First-principles data

| Formula | Space group | Case | Theory | Remark | Result | lab value |
|---|---|---|---|---|---|---|
| amorphous HfO2 with 6.7 OH per nm² | - | reaction O-H* + APTES → O-Si(OEt)2(C3H8N)* + EtOH (APTES = (3-aminopropyl)triethoxysilane), 1.19 nm² cell, gas at 10 Pa | transition-state theory on optB88-vdW//r²SCAN+rVV10 | r2SCAN+rVV10 missed its lab check on sticking probabilities; one patch of a glass that a learned potential made; with estimated vibrations | log10 of the net turnover frequency in s⁻¹ at 150 °C, neglecting competing reactions 0.7; log10 of the net turnover frequency in s⁻¹ at 250 °C, neglecting competing reactions 2.8; log10 of the net turnover frequency in s⁻¹ at 350 °C, neglecting competing reactions 3.4; log10 of the net turnover frequency in s⁻¹ at 450 °C, neglecting competing reactions 2.4 | - |
| clean TiN(100) surface with an adsorbed Mo_6 cluster | - | no reaction with the surface | GGA-PBEsol | the same calculation in r2SCAN+rVV10 missed its lab check | energy of the heaped or upright form less the flat-lying form 0.45 eV | - |
| amorphous HfO2 between TaN(001) electrodes with 4.8 more O per nm² | - | O atom (bonded to 2 Ta at 2.01 to 2.09 Å and 1 Hf at 2.14 Å; 1.7 Å into the amorphous HfO2 from the electrode's outer plane) in a stack | r²SCAN ΔSCF | atoms' shifts narrowly missed their lab check; one small model of the interface; the stack has a lower, rebuilt form; the shift's zero is unsure by a few tenths of an eV | O 1s BE shift (reference: mean peak position in amorphous HfO2, 3–5.5 Å from the metal) -0.38 eV | - |
| Ga2O3 with an amorphous structure | - | Ga atom (bonded to 5 O; 2.40 Å from the defect) at an O vacancy holding one H (charge +1; as H on metal; the missing O was bonded to 3 Ga; nearest metals Ga at 1.8 Å, Ga at 1.9 Å, Ga at 2.4 Å, Ga at 3.3 Å and Ga at 3.6 Å) | HSE06 on r²SCAN geometries | such values missed their lab check; a learned potential made the glass | C_Q(⁷¹Ga) 7.2 MHz | - |
| a-In–Ga–Zn–O with cation ratio In:Ga:Zn = 3:1:2 | - | Zn atom (neighbours O at 1.84, 1.93 and 1.96 Å; nearest metal In at 2.84 Å; 2.28 Å from the defect) at an O vacancy (charge +2; the missing O was bonded to 1 In, 1 Ga and 2 Zn; nearest metals Zn at 2.3 Å, In at 2.7 Å, Zn at 2.7 Å, Ga at 2.9 Å and Ga at 3.3 Å) | HSE06 ΔSCF on r²SCAN geometries | not checked against measurements; a learned potential made the glass; without the cell's charged background, about 0.2 eV higher per unit of positive charge | E_B(Zn 2p) − ⟨E_B(Zn 2p, defect-free film)⟩ 0.73 eV | - |
| bilayer of α-In2Se3-type Ga2Se3 (fourfold side down) sliding from AbBcA BaAcB to AbBcA CbBaC stacking | - | stacking written from the bottom layer up, anion sites capitalized | HSE06-D3(BJ) on r²SCAN+rVV10 geometries | not checked against measurements | change in the electrostatic potential jump, upper minus lower vacuum -42.6 mV; half the magnitude of the change in 2D out-of-plane polarization on switching 0.188 pC/m | - |
| formation of surface-bound EtCp and one O adatom from the adsorbed ring species cyclo[C(CH2CH3)(O)CHCHCHCH] on Rh(111) | - | - | r²SCAN+rVV10//rev-vdW-DF2 | not checked against measurements; the slab's lower magnetic state isn't used | reaction energy with each species adsorbed separately -1.17 eV | - |
| AlHMe2 adsorbed on bare Si(100), with buckled dimers (p(2×2)) | - | coverage 0.85 per nm², intact | RPBE-D3//r²SCAN+rVV10 | the same calculation in r2SCAN+rVV10 missed its lab check; counts from the monomer, though the vapour can be largely dimers; at best metastable, as a reacted form is lower in r2SCAN+rVV10 | adsorption energy E_ads (negative = exothermic) -1.13 eV | - |
| dimerized (100) face of Si0.5Ge0.5 (2×1 reconstruction, every dimer atom singly H-terminated) | - | Si2H6 adsorbed, in-plane cell area 1.22 nm² | ωB97M-V//r²SCAN+rVV10 | not checked against measurements; one random arrangement of the alloy | molecular E_ads, negative for exothermic adsorption -0.50 eV | - |
| reaction Ti(N(CH3)2)3Cp(g) + 3/2 [AlI3]2(g) + 11/2 H2(g) → Al3Ti(s) + 3 CH3NCH2(g) + 5/2 C2H4(g) + 9 HI(g) | - | - | rev-vdW-DF2 | this method missed its lab check, putting depositions too far uphill | ΔE_rxn (electronic) 13.89 eV; reaction free energy at 200 °C with each gas at 1 bar 8.36 eV; reaction free energy at 300 °C with each gas at 1 bar 7.31 eV; reaction free energy at 400 °C with each gas at 1 bar 6.28 eV | - |
| orthorhombic Mo2CoB2 | #71 | - | r²SCAN | - | unit-cell edge length a 3.1543 angstrom; length of lattice vector b 4.5376 angstrom; lattice parameter c 7.0783 angstrom | a = 3.166, b = 4.568, c = 7.091 Å (powder XRD, on the paper's own axes) |
| gas-phase dissociative electron attachment e⁻ + AsH(OMe) → AsH⁻ + OCH3 | - | - | B2GP-PLYP-D3(BJ)//ωB97X-D3(BJ) | not checked against measurements | reaction threshold energy from thermochemistry at 0 K 1.83 eV | - |
| amorphous InGaZnO4 of low density (4.75 g/cm³) | - | O atom (bonded to 2 In and 1 Zn; to 3 In without the defect; 2.48 Å from the defect) at interstitial H (charge -1; as a hydroxyl; nearest metals Ga at 2.4 Å, In at 2.5 Å, Zn at 2.7 Å, In at 2.9 Å and In at 3.0 Å) | HSE06 on r²SCAN geometries | such values missed their lab check; a learned potential made the glass; metals trap two of the electrons, and in HSE06 such forms are almost never as stable as charge +1 | ¹⁷O quadrupolar coupling constant C_Q 5.11 MHz | - |
| clean Mo(110) | - | S atom (bonded to 4 Mo of the surface) of reacted COS (split into CO (on Mo) and S (on Mo)), at a coverage of 0.89/nm² | RPBE ΔSCF on r²SCAN+rVV10 geometries | its lab check passed, but had no case like this; other products may be lower | S 2p3/2 binding energy (referenced to the Fermi level, calibrated to one measured line) 161.70 eV | - |
| tetragonal (P42/nmc) Hf0.5Zr0.5O2 with Mg on 3.12% of the cation sites and compensating vacancies on 1.56% of the O sites | - | clamped to the polar phase's (001) plane at -3% biaxial strain, in its own lowest orientation, one quasi-random Zr16Hf15MgO63 cell | r²SCAN | the same calculation in r2SCAN+rVV10 missed its lab check | total energy difference with respect to the Pca2_1 ferroelectric film 8.6 meV per formula unit | - |
| sphalerite-structure GaN:(Ca,Ti) with 12.5 at.% Ca and 12.5 at.% Ti relative to all cations | - | fully relaxed Ga36Ca6Ti6N48 supercell, one special quasi-random structure | DFT-LDA | not checked against measurements; sensitive to the k-mesh or electronic state | energy relative to the wurtzite phase 15.1 meV per formula unit | - |
| trigonal SiO2 | #152 | α-quartz type, under purely uniaxial tensile stress along [2-1-13] | r²SCAN | the indices depend on the axes' setting, which may be turned 180° about c from the usual one | volume strain ε_V in tension at ε = 1% 0.9 %; volume strain ε_V in tension at ε = 2.5% 2.2 %; volume strain ε_V in tension at ε = 5% 4.9 %; volume strain ε_V in tension at ε = 6.2% 6.2 %; volume strain ε_V in tension at ε = 6.6% 6.5 %; volume strain ε_V in tension at ε = 6.9% 6.7 % | - |
| α-AlF3(01-12) at its fivefold site | - | reaction AlI* + 2 F* → Al vacancy + AlF2I(g) at a top Al atom (originally bonded to 5 F), 1.92 nm² cell | rev-vdW-DF2//r²SCAN+rVV10 | not checked against measurements; a state may be metastable | energy cost of releasing the etch product from the surface into the gas phase 4.10 eV | - |
| fluorinated α-Al2O3(0001) surface with 15.3 bridging F atoms per nm² | - | surface F atom (bonded to 2 Al; level with the surface's top heavy atom; one of 21 alike) | r²SCAN+rVV10 | - | shortest F–Al bond length 1.76 angstrom; longest F–Al bond length 1.84 angstrom | - |
| β-Si3N4(0001) covered with NH2 (6.0 nm⁻²) and NH (6.0 nm⁻²) | - | band of the twist of SiH2 bonded to I and N (mixed with the bend of NH bonded to two Si; skeletal bend at SiH2 bonded to I and N; one mode per cell) at the reacting site after the step N-H* + SiH2I2 → N-SiH2I* + HI, 1.5 nm² per periodic cell | rev-vdW-DF2 | such values missed their lab check in r2SCAN+rVV10; the product may have lower forms | band position (harmonic approximation) 791 cm^-1 | - |
| fluorinated MgO(111), with 13.1 bridging F per nm² | - | recoil ejection of F from the surface, F knocked outward at 0° to the surface normal, no atom higher, 3 F-Mg bonds to the substrate, 0.91 nm² supercell at 0 K | r²SCAN molecular dynamics | not checked against measurements; the fragment may still share charge with the slab where its flight was stopped; from the kinematics of one elastic head-on hit from behind, so not a sputtering threshold | binary-collision lower limit on the He ion energy needed for the threshold recoil 15.7 eV; binary-collision lower limit on the Ne ion energy needed for the threshold recoil 9.02 eV; binary-collision lower limit on the Ar ion energy needed for the threshold recoil 10.3 eV; binary-collision lower limit on the Kr ion energy needed for the threshold recoil 15.0 eV; binary-collision lower limit on the Xe ion energy needed for the threshold recoil 20.4 eV; minimum electron kinetic energy needed to reach the recoil threshold 72.8 keV | - |
| outward diffusion of N at the Al/Ir-terminated IrAl(110) surface | - | 2.0 N atoms/nm², from its most stable site up to 2.15 Å deep to that on the surface | RPBE + harmonic transition-state theory on rescaled rev-vdW-DF2 geometries and vibrations | not checked against measurements | log₁₀ rate constant (s⁻¹) at 200 °C 12.4; log₁₀ rate constant (s⁻¹) at 300 °C 12.5; log₁₀ rate constant (s⁻¹) at 400 °C 12.6 | - |
| a-In–Ga–Zn–O with cation ratio In:Ga:Zn = 4:2:3 | - | Zn atom (with a share of the trapped electrons; neighbours O at 1.95, 1.98 and 2.13 Å; nearest metal In at 2.72 Å; 1.77 Å from the defect) at an O vacancy (charge 0; the missing O was bonded to 3 In and 1 Zn; nearest metals Zn at 1.8 Å, In at 2.1 Å, In at 2.6 Å, In at 2.7 Å and Ga at 3.1 Å) | r²SCAN | not checked against measurements; a learned potential made the glass; with the core hole its sign may differ | Zn 1s binding energy shift in the initial-state approximation, relative to the Zn mean in the pristine film 0.56 eV; initial-state chemical shift of the Zn 1s XPS binding energy from the same atom's defect-free value 0.89 eV | - |
| reaction HMe-amd* → Me-amd* + H* on Al-terminated RuAl(100) | - | HMe-amd: N,N'-dimethylacetamidine, Me-amd: N,N'-dimethylacetamidinate | harmonic transition-state theory on optB88-vdW//rev-vdW-DF2 | the same calculation in rev-vdW-DF2 missed its lab check on barriers | 200 °C forward rate constant, log10(k/s⁻¹) 5.2; 300 °C forward rate constant, log10(k/s⁻¹) 6.8; 400 °C forward rate constant, log10(k/s⁻¹) 8.0; log10 of the reverse reaction rate per site in s⁻¹ at unit coverages and 300 °C -2.2; log₁₀ of the surface reaction probability per collision from the gas phase at 300 °C 0.0 | - |